Computed values

PBEsol run on NbIr₂RuO₈ [Cmmm, #65] finished: volume per atom = 11 Å³ per atom
MACE-MPA-0 (machine-learned potential) run on InTbAs [P6̄m2, #187] finished: volume per atom = 24 Å³ per atom
PBE+D3 run on Ga₃NAs₂ [I4̄m2, #119] finished: volume per atom = 19 Å³ per atom
CHGNet 0.3.0 (machine-learned potential) run on NbScBa₂O₆ [P4/mmm, #123], P4/mmm configuration, 33% heteroatomic pairs finished: volume per atom = 15 Å³ per atom
SevenNet-0 (machine-learned potential) run on Ba [Im-3m] finished: volume per atom = 60 Å³ per atom [experiment: volume 62.50 Å³/atom (5 K, diffraction)]
PET-OMAD-S (machine-learned potential) run on TiO₂ (anatase) finished: volume per atom = 11 Å³ per atom [experiment: volume 11.35 Å³/atom (298 K, diffraction)]
PBE+U run on CoAg₃Na₃O₄ [P6₃mc, #186] finished: volume per atom = 14 Å³ per atom
SevenNet-l3i5 (machine-learned potential) run on HfTi3O8 [C222] finished: volume per atom = 12 Å³ per atom
SevenNet-l3i5 (machine-learned potential) run on AgRbI₂ [P3̄m1, #164] finished: volume per atom = 40 Å³ per atom
PET-OMAD-S (machine-learned potential) run on In [I4/mmm, #139], ε_biax = +1.5% in the (001) plane finished: volume per atom = 26 Å³ per atom [experiment: unstrained In (I4/mmm): volume 26.02 Å³/atom (diffraction)]
PET-OMat-S (machine-learned potential) run on elpasolite LaLiCs₂Cl₆ finished: volume per atom = 32 Å³ per atom
LDA run on GaBN₂ [R3m, #160], at a pressure of 10 GPa finished: volume per atom = 8 Å³ per atom
PBE run on TaTiZrN₃ [P3m1, #156] finished: volume per atom = 11 Å³ per atom
PBE+U run on CoK₂As₂O₇ [P4̄2₁m, #113] finished: volume per atom = 17 Å³ per atom
MACE-MPA-0 (machine-learned potential) run on ordered Mg₀.₇₅Cd₀.₁₂₅Zn₀.₁₂₅O [C2/m, #12], +0.75% [100] uniaxial strain finished: volume per atom = 10 Å³ per atom
PBE run on Al₃Mo₄Sc₂C₃ [Cmcm, #63], ε_biax = +0.8% in the (001) plane finished: volume per atom = 14 Å³ per atom